{"formula": "Cs2Ni3Se4", "sg": "Fmmm, #69", "xc": "r²SCAN+rVV10", "volume [Å³/atom]": 26.0}
{"formula": "La4TiO4Se4", "sg": "C2/m", "xc": "DFT (r2SCAN)", "volume [Å³/atom]": 22.1}
{"formula": "ZnCoAl4O8", "sg": "F-43m", "xc": "r²SCAN+U", "volume [Å³/atom]": 9.5}
{"formula": "Na2AuAs", "sg": "Cmcm", "xc": "DFT (r2SCAN)", "volume [Å³/atom]": 22.4}
{"formula": "BaMg3TiN4", "sg": "Cm", "xc": "DFT (r2SCAN)", "volume [Å³/atom]": 13.9}
{"formula": "hexagonal Pr(OH)3", "xc": "DFT (r2SCAN)", "volume [Å³/atom]": 9.8}
{"formula": "LaScO3", "sg": "R-3c", "xc": "DFT (r2SCAN)", "volume [Å³/atom]": 13.3, "measured": "LaScO3 (Pnma): volume 13.31 Å³/atom (diffraction)"}
{"formula": "In4SeS5", "sg": "Pmmn", "xc": "r²SCAN+rVV10", "volume [Å³/atom]": 24.3}